Calculated properties

Calculations on rock-salt CaO [Fm-3m] (+3% biaxial strain in the (001) plane) with r²SCAN+D3(BJ)-ATM yield a low-frequency dielectric constant of 17.1. Measurements on unstrained CaO (Fm-3m) find a static permittivity of 11.8 (283 K, at 2 MHz).
Calculations on SnSiO4 [P2_1/c, No. 14] (under an applied pressure of 4 GPa) with PBEsol yield a low-frequency dielectric constant of 14.2.
With PBEsol, we obtain for HfTiO4 [Cm] a low-frequency dielectric constant of 49.5. In experiments on HfTiO4 (alloy, Pbcn), the static permittivity is 33 (293 K, dielectric measurement at 1 kHz).
Calculations on AlN [Fm-3m] with PBE yield a low-frequency dielectric constant of 19.6. Experimentally, AlN (P63mc) has a static permittivity of 8.8 (at 10 GHz).